First-principles data

crystal, space group, system, theory, remark, result, lab value
calcite-type aluminium orthoborate, -, -, DFT (PBE), -, bulk modulus K 203 GPa, bulk modulus 207.2 GPa (synchrotron powder XRD in a diamond anvil cell at room temperature)
ordered CdTe0.5Se0.5, "P-4m2, No. 115", "-4.5% biaxial strain in (001), no Poisson relaxation", bond-order (force field), without LO-TO splitting, highest optical phonon frequency at Γ 244 1/cm, -
Au3Cu3Sb2, "Pmm2, No. 25", -, DFT (PBE), -, DOS within ~0.2 eV of EF 0.337 states/eV per atom, -
Ga3PSb2, "I-4m2, No. 119", -, r²SCAN+D3(BJ)-ATM, -, c33 102.8 GPa; c44 49.69 GPa, -
ordered In0.5Ga0.5Sb, "P3m1, No. 156", -, DFT (PBEsol), -, volume 31.6 Å^3/atom, -
Pt3PdSi4, Pm, +1% biaxial strain in the (010) plane, DFT (PBEsol), -, longest Pd bond length in the first coordination shell 2.897 angstrom; lattice strain Δd/d0 of the (010) planes -1.210 %, -
double perovskite strontium magnesium tungstate, "I4/m, No. 87", P = 20 GPa, PET-MAD-S 1.6 (machine-learned potential), -, volume 11.1 Å^3/atom, -
nickelous oxide (NiO), "F-43m, No. 216", at the lattice parameters of ZnO, DFT (PBE), -, net magnetic moment μ 0.99 Bohr magnetons per atom, -
MnFeAs, "P4/nmm, No. 129", +1.5% uniaxial deformation along [110], LAK, -, net magnetic moment μ 0.00 Bohr magnetons per atom, -
CoFe, Amm2, -1% uniaxial strain along [001], DFT (PBE), -, volume 11.4 Å^3/atom, unstrained CoFe (Pm-3m): volume 11.66 Å³/atom (diffraction)
HfPtS4, "P2/m, No. 10", -, rVV10, -, volume 21.1 Å^3/atom, -
Mo2SeTe3, -, "sheet, -0.5% uniaxial strain along a shortest lattice vector", DFT (PBEsol), doubtful, VBM depth below vacuum 5.13 eV, -